Computed values

We ran PBEsol on Sn3GeSi2N8 (Pm) (-1.2% biaxial strain in the (001) plane) and found that its maximum first-shell Sn–neighbour separation r_max is 2.108 Å and its strain component in the direction normal to (001) is 1.070 %.
When hexagonal NbSiC2 (P63mc, No. 186) is calculated with SCAN, the density of states within about 0.4 eV of the Fermi energy is 0.370 states/eV per atom.
We ran r2SCAN on cubic CsTlCl3 (Fm-3m, No. 225) (uniaxial strain ε = +2% along [110]) and found that its mass density is 4.221 g/cc, its average nearest-neighbor distance is 2.901 Å, its minimum distance from Cl to its nearest neighbors is 2.603 Å, its maximum first-shell Cl–neighbour separation r_max is 2.987 Å and its mean transverse normal strain is -0.755 %.
We ran PBEsol on tetragonal Pb2HfSnO6 (P4/m, No. 83) and found that its length of lattice vector a is 5.716 Å, its lattice constant c is 4.161 Å, its mass density is 9.862 g/cc and its average nearest-neighbor distance is 2.175 Å.
When zinc blende SiGe (F-43m, No. 216) is calculated with optB88-vdW, the E − E(Cm) is 10.05 meV atom⁻¹.
When rhombohedral Na2CaCo2F8 (R-3m, No. 166) is calculated with PBE+U, the ΔHf is -2.88 eV/atom.
When C14 NbMn2 (NM calculation) is calculated with PBE, the cell volume per atom is 13.1 A^3/atom.
When trigonal YGaAlN3 (P3m1, No. 156) (using the ScGaAlN3 cell parameters) is calculated with PBE, the electron band mass is 0.26 m_e.
We ran r2SCAN on KN3 (P4/mmm) and found that its theoretical bandgap is 3.99 eV.
When monoclinic TiSnTe4 (P2/m, No. 10) is calculated with PBE+D3(BJ), the cell volume per atom is 28.6 A^3/atom.
When Ca3AsI3 (Pm-3m) is calculated with r2SCAN, the hole effective mass (harmonic mean over directions) is 0.393 m_e, the Hill-averaged shear modulus GH is 21.29 GPa, the VRH-averaged elastic modulus E is 52.55 GPa, the elastic constant C11 is 76.53 GPa and the elastic constant C12 is 11.09 GPa.
When LuNaSSe (I41md) (+1.5% uniaxial strain along [110], other dimensions held) is calculated with PBE (remark: without LO-TO splitting), the highest Γ-point phonon frequency is 253 cm-1.
When tetragonal Ti2Rh5Ni2Al5 (P4mm, No. 99) is calculated with PBEsol, the ΔHf is -0.88 eV/atom.
When monoclinic SbAs7 (Pm, No. 6) ((100) biaxial strain, ε = +1%) is calculated with PBE+D3(BJ), the cell volume per atom is 22.2 A^3/atom.
When rhombohedral Al4Hf3C6 (R-3m, No. 166) ((0001) biaxial strain, ε = -1.5%) is calculated with PBEsol, the theoretical bandgap is 0.00 eV.
We ran PBE on a free-standing 2D crystal of In3Ga5Se8 (remark: doubtful) and found that its hole effective mass (harmonic mean over directions) is 4.338 m_e.
When orthorhombic GeSiO4 (C2221, No. 20) is calculated with PBE, the electron band mass is 0.53 m_e.
When orthorhombic VFeBC (Pnma, No. 62) is calculated with PBE, the magnetic moment is 0.00 μ_B/atom.
When TiVO4 (Pc) (-1.5% uniaxial strain along [010]) is calculated with PBEsol, the length of lattice vector a is 5.452 Å, the lattice parameter b is 4.492 Å, the lattice constant c is 5.435 Å, the mass density is 4.500 g/cc, the average nearest-neighbor distance is 1.851 Å and the minimum distance from Ti to its nearest neighbors is 1.852 Å.
We ran PBEsol on rhombohedral Zr2Ni8AgGa (R3m, No. 160) ((0001) biaxial strain, ε = -1%) and found that its density of states within about 0.4 eV of the Fermi energy is 0.770 states/eV per atom.
When Ga6PAs2Sb3 (Pm) is calculated with PBEsol, the cell volume per atom is 25.1 A^3/atom.
When trigonal YInGa2O6 (P-3m1, No. 164) ((0001) biaxial strain, ε = +3%) is calculated with LAK, the hole effective mass (harmonic mean over directions) is 2.101 m_e.
We ran PBE+U on Ba2Mn2VF12 (P-1) and found that its magnetic moment is 0.65 μ_B/atom.
When ZnSnO3 (R-3) is measured, the optical gap is 3.7 eV (at an unstated temperature, by optical absorption). When rhombohedral ZnSnO3 (R3m, No. 160) is calculated with HSE06, the theoretical smallest direct gap is 1.215 eV.